According to DFT-r2SCAN, MnFeGe (P-3m1) has a spin rotation per unit length along the spiral propagation direction of 252 ° per nm, a spin-spiral wavelength λ of 14 Å and a deviation from collinearity of the nearest mutually rotated spins in the spin spiral of 67 °.
At the DFT-r2SCAN level, CoTeO4 (#14) shows a cell volume per atom of 11.1 Å³ per atom.
At the DFT-r2SCAN level, CoFeSc (#74) shows a K_0 of 129 GPa.
At the DFT-r2SCAN level, wurtzite lithium fluoride (10-13) shows a γ_surf of 0.77 J/m^2. In experiments on LiF (Fm-3m), the surface energy is 0.34 J/m² (experimental).
According to DFT-r2SCAN, TiCo7 (Fm-3m) has a net magnetization of 1.32 μ_B/atom.
According to DFT-r2SCAN, CuYLa2O5 (#11) has a calculated E_g^dir of 2.86 eV.
According to DFT-r2SCAN, GaIr4Fe3 (#123) has a K_0 of 254 GPa.
At the r2SCAN+U level, VAlO3 (#2) shows a maximum local magnetic moment of 1.49 μ_B, a volume magnetization μ_0M of 0.00 T and an energy change from FM to the most stable non-FM ordering of -25 meV per magnetic atom.
At the DFT-r2SCAN level, NiAs-type iron monoantimonide (11-22) shows a γ_surf of 0.65 J/m^2.
According to DFT-r2SCAN, IrAlO3 (#14) has a ρ_calc of 9.01 g cm⁻³, an energy above the convex hull of competing phases of 92 meV atom⁻¹, an E_coh of 5.84 eV atom⁻¹ and a density of states at the Fermi level of 0.26 per eV per atom.
At the r2SCANh level, Ti2CaO4 (#88) shows a cell volume per atom of 12.5 Å³ per atom. Measurements on Ti2CaO4 (Cmcm) find a volume of 10.87 Å³/atom (diffraction).
According to DFT-HSE06, ReTiBiKO6 (#160) has a calculated band-gap energy of 1.59 eV.